[TPSSh] Co8P8Te5Se3 [P1], -2% biaxial strain in the (001) plane: theoretical band gap = 1.02 eV
[LDA] MnCrVGe [F-43m], -3.6% uniaxial strain along [110]: theoretical band gap = 0.00 eV
[rVV10] C10H2F4O2S [P-1] (remark: doubtful): hole effective mass (harmonic mean over directions) = 6.839 m0
[PET-OMAD-S (machine-learned potential)] Al2Mg3Se6 [R3]: formation energy = -1.01 eV/atom
[MACE-MPA-0 (machine-learned potential)] BaLiSi [P63/mmc]: C44 = 21.63 GPa, ν (Hill average) = 0.274, longitudinal sound velocity vl (polycrystalline) = 4.032 km s⁻¹, vt (polycrystal) = 2.251 km s⁻¹, Debye temperature (elastic) = 241.1 K
[MACE-MPA-0 (machine-learned potential)] Cd6MnTe7 [R3m]: lowest ω_opt(Γ) (< 0 if imaginary) = 15.68 cm-1
[HSE06] Ru2Hf2SiGe3 [Amm2]: mean density of states in a window of roughly ±0.2 eV centred on EF = 0.260 states/eV per atom
[r2SCAN] CrTe2 [Pnnm] (remark: not the ground state): net spin moment = 0.00 μB/atom; vs observed: CrTe2 (P-3m1): saturation moment per atom 0.7 μB (magnetisation)